C6H12N3OP (R3m): calculated and measured properties

Lattice constant a
- experiment: 9.28 Å (diffraction)
- calculated, HSE06+D3: 9.262 Å

Lattice constant c
- experiment: 7.301 Å (diffraction)
- calculated, HSE06+D3: 7.293 Å

Volume
- experiment: 7.89 Å³/atom (diffraction)
- calculated, HSE06+D3: 7.855 Å³/atom
- calculated, r2SCAN+D3(BJ): 7.714 Å³/atom
- calculated, rVV10: 7.793 Å³/atom
- calculated, PET-OMat-S+D3(BJ) (machine-learned potential): 7.592 Å³/atom
- calculated, r2SCAN+D4: 7.8 Å³/atom
- calculated, MACE-MPA-0+D3(BJ) (machine-learned potential): 9.139 Å³/atom
- calculated, r2SCAN+rVV10: 7.67 Å³/atom